Ta4GaP [P4/mcc]
functional: r2SCAN meta-GGA
bulk elastic modulus: 218 GPa

Co1 Cr1 Fe1 Si1 [F-43m]
functional: r2SCAN meta-GGA
bulk elastic modulus: 249 GPa

KPb₂Cl₅ (potassium lead chloride) [P2₁/c]
functional: r2SCAN+rVV10
bulk elastic modulus: 29 GPa

Al7 Au2 Ba3 [R-3m]
functional: r2SCAN meta-GGA
bulk elastic modulus: 55 GPa

Ag1 Au1 [I4₁/amd]
functional: r2SCAN meta-GGA
bulk elastic modulus: 127 GPa

Ba2MgAg3Sb4 [P-4m2]
functional: r2SCAN+rVV10
bulk elastic modulus: 56 GPa

Au1 Rh1 Sr4 [P4/mmm]
functional: r2SCAN meta-GGA
bulk elastic modulus: 31 GPa

Y3CuGe3 [C2/m]
functional: r2SCAN meta-GGA
bulk elastic modulus: 88 GPa

Ba2 Br1 O3 Sc1 [P4/nmm]
functional: r2SCAN meta-GGA
bulk elastic modulus: 54 GPa

HfZrTiNb [P4mm]
functional: r2SCAN meta-GGA
bulk elastic modulus: 112 GPa
lab value: HfZrTiNb (bcc solid solution, Im-3m): bulk modulus 88.3 GPa (synchrotron XRD in diamond anvil cell)

C₉H₁₄O₃ [P-1]
functional: r2SCAN+rVV10
bulk elastic modulus: 13 GPa

rhombohedral silver bismuth selenide [R-3m]
functional: r2SCAN meta-GGA
bulk elastic modulus: 61 GPa

Ba2RhAu [Amm2]
functional: r2SCAN meta-GGA
bulk elastic modulus: 31 GPa

C2 Mo1 U1 [Pnma]
functional: r2SCAN meta-GGA
bulk elastic modulus: 246 GPa

Sr2CoF6 [P21/c]
functional: r2SCAN+U
bulk elastic modulus: 44 GPa

AuAlTe2 [Ibam]
functional: r2SCAN+rVV10
bulk elastic modulus: 24 GPa